DFT results

According to r²SCAN+rVV10, LiGa2AsSe2 (I-4m2) has a compression modulus of 50 GPa.
According to r2SCAN, B2 AlIr has a compression modulus of 252 GPa.
As measured, NbCrO4 (alloy, P42/mnm) has a bulk modulus of 180 GPa. According to r²SCAN+U, monoclinic NbCrO$_4$ (P2/c) has a compression modulus of 216 GPa.
At the r2SCAN level, trigonal TaTi$_2$Mg$_6$O$_5$N$_4$ (P-3m1) shows a compression modulus of 202 GPa.
At the r2SCAN level, hexagonal Hg$_2$Li (P6$_2$22) shows a compression modulus of 34 GPa.
According to r2SCAN, rhombohedral AlBe$_{16}$Pd$_4$Li$_3$ (R3m) has a compression modulus of 125 GPa.
At the r²SCAN+rVV10 level, cubic AuAgCs$_2$ (Fm-3m) shows a compression modulus of 14 GPa.
According to r²SCAN+rVV10, Cs4HgCdSn2 (P-1) has a compression modulus of 12 GPa.